Calculated properties

In₂AlN₂P (space group P3m1) | PBEsol | formation energy per atom -0.22 eV per atom
SnSi₄O₉ (space group C2) | GW (G₀W₀@PBEsol) | theoretical minimum direct energy gap 5.331 eV
BaPtAlSn₂ (space group Imm2) | MACE-MPA-0 (machine-learned potential) | lowest zone-centre optic mode frequency (negative when imaginary) 46.13 cm-1
CaS2 (space group Immm) | r²SCAN | formation energy per atom -1.49 eV per atom
ZrSb2O6F2 (space group P-3m1) | rVV10 | elastic constant C13 29.86 GPa | elastic constant C33 21.46 GPa | elastic constant C44 22.54 GPa | νH 0.294
tin disulfide (space group R-3m) | HSE06+D3(BJ) (remark: without LO-TO splitting) | highest Γ-point phonon frequency 377 cm-1; vs measured: SnS2 (P-3m1): highest zone-centre phonon = 339 cm⁻¹ (single crystal, room-temperature far-infrared reflectivity)
ZrRuFeGe (space group F-43m) | PBEsol | bulk modulus K 216 GPa
SrCaN12 (space group F222) | PBEsol | transverse sound velocity vt of the polycrystalline aggregate 2.884 km/s | Debye temperature from elastic constants 399.7 K
HfTiSnO₆ (space group P312), pressurized to 4.5 GPa | LDA+U | mean clamped-ion dielectric constant 5.331 | directionally averaged long-wavelength refractive index 2.309 | birefringence n∥ − n⊥ relative to the optic axis -0.218
Nb3VC2Si2 (space group Pm) | SevenNet-l3i5 (machine-learned potential) (remark: without LO-TO splitting) | highest Γ-point phonon frequency 601 cm-1
Cu2ZnSnSeSTe2 (space group Cm) | MACE-MPA-0 (machine-learned potential) (remark: without LO-TO splitting) | highest Γ-point phonon frequency 268 cm-1
Cs₂OsO₂F₄ (space group C2/m) | DD-r2SCANH | theoretical band gap 5.65 eV
Sc2Pd3Pt (space group R-3m), on the lattice of Sc2Co3Pt | WC | electronic density of states near the Fermi level (within about 0.2 eV) 0.651 states/eV per atom
TiGaB (space group P-6m2) | PBEsol | formation energy per atom -0.34 eV per atom
MoSi2-type Au2Al (space group I4/mmm), +2% biaxial strain in the (110) plane | HSE06 | lowest zone-centre optic mode frequency (negative when imaginary) 66.68 cm-1
MgZn3S2Te2 (space group R3m) | HSE06 | average electron effective mass 0.19 m₀